## ordered In0.5Ga0.5Se, two-dimensional (2D) nanosheet
HSE06@PBE results
calculated electronic band gap: 2.45 eV

## wurtzite InP (P63mc), -3% biaxial strain in the (11-20) plane
Vashishta (force field) results
average volume per atom: 25.0 Å³ per atom
measured: unstrained InP (F-43m): volume 25.03 Å³/atom (diffraction)

## InGaAl4As6 (C222, No. 21)
DFT (LDA) results
direction-averaged hole mass m_h (harmonic mean): 0.169 m_e

## silica (P6222, No. 180), +0.5% uniaxial strain parallel to [0001]
CHGNet 0.3.0 (machine-learned potential) results
average volume per atom: 14.1 Å³ per atom
measured: unstrained SiO2 (P6222): volume 13.23 Å³/atom (diffraction)

## ordered Mg0.25Cd0.25Zn0.5Te (Pm, No. 6), under biaxial strain of -1.5% in the (001) plane
DFT-PBE results
calculated smallest valence-to-conduction band gap at the same k-point: 1.135 eV

## CdV2P2O10 (Fdd2, No. 43)
PBE+U results
maximum atom-resolved spin moment: 1.080 μ_B

## ordered SnS0.5Te0.5, two-dimensional (2D) nanosheet, isotropic in-plane strain of +4%
DFT-PBE results
calculated smallest valence-to-conduction band gap at the same k-point: 0.879 eV

## MoSTe (R3m, No. 160), P = 2 GPa
rev-vdW-DF2 results
average volume per atom: 20.9 Å³ per atom

## L12 LaPd3
DFT-PBE results
⟨v_F⟩: 7.218 10⁵ m/s
polarization-averaged intraband plasma energy: 4.447 eV
ρ_0λ averaged over transport directions: 19.13 10⁻¹⁶ Ω m²

## ordered Ga0.25Al0.75N (Cm, No. 8), under biaxial strain of -0.5% in the (001) plane
PBE+D3 results
electron band mass: 0.32 m_e

## copper germanide (Pmmn, No. 59), lattice fixed to that of Cu3Sn
DFT-PBEsol results
average nearest-neighbour interatomic distance: 2.642 Å
⟨d⟩ from the Ge site to its 12 NNs: 2.699 Å

## SrAl2PbO6 (P4/mmm, No. 123)
revTPSS results
near-Fermi-level density of states (DOS, window half-width ≈ 0.2 eV): 0.530 states/eV per atom

## ThCoSn4 (Cmcm), on the lattice of ThCoGa4
DFT (r2SCAN) results
calculated electronic band gap: 0.00 eV

## ordered PtS0.75Se1.25 (P3m1, No. 156)
DFT (r2SCAN) results
remark: doubtful: it includes the strain energy of another functional's geometry
enthalpy of formation: -0.42 eV atom⁻¹

## ordered Zr0.5Ti0.5O2 (Pmc21, No. 26)
rigid-ion Morse (force field) results
average volume per atom: 11.9 Å³ per atom

## In2SSe2 (P-3m1), -2% biaxial strain in the (0001) plane
PBEsol+D3(BJ) results
calculated electronic band gap: 0.00 eV

## rhombohedral LaOF (R-3m)
GW (G0W0 from PBE) results
calculated smallest valence-to-conduction band gap at the same k-point: 7.037 eV

## InGaPAs (Cm)
revPBE+D3(BJ) results
enthalpy of formation: -0.19 eV atom⁻¹

## yttrium niobate (P21/c, No. 14), -1.2% uniaxial strain parallel to [001]
DFT-PBE results
remark: doubtful: the differences between the cells may be largely numerical noise or rounding
direction-averaged hole mass m_h (harmonic mean): 4.870 m_e

## ScAgF4 (R-3m, No. 166)
DFT-PBE results
enthalpy of formation: -2.88 eV atom⁻¹

## Hf3S5Se (P3m1, No. 156)
PBE+D3(BJ) results
remark: without LO-TO splitting
highest optical phonon frequency at Γ: 329 cm⁻¹

## Hf5C2N3 (R-3m), +1.2% biaxial strain in the (0001) plane
LAK results
calculated electronic band gap: 0.00 eV

## ZrSi5N8 (R-3m, No. 166)
DFT-PBEsol results
average volume per atom: 9.2 Å³ per atom

## MgNbO3 (Pm-3m)
DFT (LDA) results
calculated electronic band gap: 0.00 eV